Computed values

[hybrid DFT (HSE06)] HgTlCl3 (Pnma, #62), (010) face, 8.6 Å thick: calculated E_gap = 3.9 eV; vs lab value: bulk HgTlCl3 (Pnma): band gap = 2.74 eV (single crystal, 292 K, optical absorption edge)
[DFT (LDA)] HfGa2-type Al2Ti, Mg_Al defect (next to 8 Al and 4 Ti), site fraction 1/16 (remark: doubtful: it includes the strain energy of another functional's geometry): ΔE_sub = 1.1 eV
[B1WC] Zn6S5Se (Cm, #8), H_i× defect, 36-site supercell: calculated largest spacing between adjacent energy levels near the Fermi level = 1.318 eV, calculated HOMO-LUMO gap = 0.994 eV, total magnetic moment per cell = 1 Bohr magnetons, largest atomic spin magnetic moment = 0.229 Bohr magnetons
[DD-r2SCANH] Tl2PdBr2Cl4 (I4/mmm, #139), Al_Tl defect, site fraction 1/8 (remark: doubtful): calculated largest spacing between adjacent energy levels near the Fermi level = 1.210 eV